DFT results

crystal  symmetry  system  functional  remark  result  expt.
Ba2YCu5S6  C2/m  biaxially strained by +1.5% in the (100) plane  PBE  -  volume per atom 20.9 Å3/atom  -
Sr2CoTeO6  I4/m  -  PET-OMat-S (machine-learned potential)  -  lowest optical-branch frequency at the BZ center (negative for an imaginary mode) -43.89 cm⁻¹  -
KAg2SbTe4  I-42m  -  LDA  -  formation energy -0.13 eV/atom  -
CuAu-ordered InGaP2  P-4m2  -  HSE06@PBE  -  computed bandgap energy 1.48 eV  InGaP2 (phase not stated): band gap 1.83 eV (p-type)
MgSnO3  Pca21  -  vdW-DF2  -  computed smallest valence-to-conduction band gap at the same k-point 1.760 eV  -
YHfC2  R-3m  -  PET-MAD-S 1.6 (machine-learned potential)  without LO-TO splitting  highest Γ-point phonon frequency 585 cm⁻¹  -
AgIn2  I4/mmm  -  WC  -  DOS within ~0.2 eV of E_F 0.368 states/eV per atom; average Fermi velocity 12.19 10⁵ m/s  -
CaNi7Cd2In4  Ibam  -  PBE  -  net magnetic moment μ 0.00 Bohr magnetons per atom  -
LaAu  Cmcm  pressure: 0.5 GPa  PBEsol  -  lattice parameter a 3.929 Å; b-axis length 11.33 Å; lattice parameter c 4.742 Å; mass per unit volume 10.57 g/cm3; mean nearest-neighbour (NN) spacing 3.098 Å; shortest Au nearest-neighbour distance 3.064 Å  LaAu (Cmcm): a = 3.95, b = 11.2, c = 4.78 Å (on the paper's own axes)
zinc-blende indium phosphide  -  -  PBE+D3(BJ)  -  computed smallest valence-to-conduction band gap at the same k-point 0.634 eV  band gap 1.35 eV (cubic (-43m))
NbMo2ReS8  P-6m2  -  PBE+D3(BJ)  -  lattice parameter a 3.203 Å; lattice parameter c 23.73 Å; mass per unit volume 5.732 g/cm3; mean nearest-neighbour (NN) spacing 2.413 Å; shortest S nearest-neighbour distance 2.386 Å; longest S–neighbour distance in the first coordination sphere 2.444 Å  -
Mg2GaVP4  I-4  +2% (100) biaxial strain, out-of-plane dimension fixed  r2SCAN  -  lowest optical-branch frequency at the BZ center (negative for an imaginary mode) 101.4 cm⁻¹  -